Simulation summary

r²SCAN gives orthorhombic NdCo2Cd (Pmma) (remark: doubtful) an enthalpy of formation of -0.18 eV atom⁻¹.
MS-B86bl predicts that tetragonal In2AlTe4 (I-4) has an enthalpy of formation of -0.31 eV atom⁻¹.
LDA predicts that orthorhombic CdCu2O3 (Pmmn) (remark: doubtful: it includes the strain energy of another functional's geometry) has an enthalpy of formation of -0.91 eV atom⁻¹.
rSCAN predicts that rhombohedral SrPdAs2O6 (R3m) has an enthalpy of formation of -1.33 eV atom⁻¹.
PET-OMat-S (machine-learned potential) gives permingeatite (Cu3SbSe4) an enthalpy of formation of -0.18 eV atom⁻¹. Measurements on it find a formation enthalpy of -178.6 kJ/mol (powder, 298 K, EMF).
r²SCAN gives orthorhombic Ag5Al (Cmmm) an enthalpy of formation of -0.02 eV atom⁻¹.
PET-OMat-S (machine-learned potential) gives CaMg2S3 (C2/m) an enthalpy of formation of -1.65 eV atom⁻¹.
r²SCAN predicts that monoclinic ordered Si0.5Ge0.5O2 (P2_1) has an enthalpy of formation of -2.41 eV atom⁻¹.
PBEsol predicts that orthorhombic Y2Cu2Al (Cmmm) has an enthalpy of formation of -0.36 eV atom⁻¹.
r²SCAN+SOC gives tetragonal Zr2VW3 (P4/mmm) an enthalpy of formation of 0.24 eV atom⁻¹.
TPSS predicts that tetragonal Sc4IrCo (P4/mmm) has an enthalpy of formation of -0.44 eV atom⁻¹.
mBEEF predicts that monoclinic TlCuTiSe3 (P2_1/m) (remark: doubtful: it includes the strain energy of another functional's geometry) has an enthalpy of formation of -0.76 eV atom⁻¹.
PBEsol predicts that rhombohedral RbPrTe2 (R-3m) has an enthalpy of formation of -1.32 eV atom⁻¹.
r²SCAN predicts that BaCdSb2 (P4/nmm) has an enthalpy of formation of -0.76 eV atom⁻¹.
HSE06 gives tetragonal PbHg4Te5 (I-4m2) an enthalpy of formation of -0.25 eV atom⁻¹.
HSE06 gives SrPtCuGa2 (P4/nmm) an enthalpy of formation of -0.65 eV atom⁻¹.
r²SCAN gives orthorhombic PdAu5Cu4 (Cmmm) an enthalpy of formation of -0.09 eV atom⁻¹.
r²SCAN+rVV10 predicts that Sc2C2N4O (C2/c) (remark: doubtful: it includes the strain energy of another functional's geometry) has an enthalpy of formation of -1.38 eV atom⁻¹.
HSE06 gives rhombohedral ordered Mg0.875Zn0.125O (R-3m) (remark: doubtful: it includes the strain energy of another functional's geometry) an enthalpy of formation of -2.67 eV atom⁻¹.
r²SCAN predicts that tetragonal LaNiRuSn2 (P4/nmm) has an enthalpy of formation of -0.54 eV atom⁻¹.
MACE-MPA-0 (machine-learned potential) gives cubic HfZrNiCo (F-43m) an enthalpy of formation of -0.35 eV atom⁻¹.
r²SCAN gives orthorhombic ordered Ru2Si1.5Ge1.5 (C222) an enthalpy of formation of -0.44 eV atom⁻¹.
PET-OMat-S (machine-learned potential) predicts that tetragonal Ta8Pb (I4/mmm) has an enthalpy of formation of 0.12 eV atom⁻¹.
PBEsol predicts that hexagonal Li3Y3AgCuZn (P-6) has an enthalpy of formation of -0.13 eV atom⁻¹.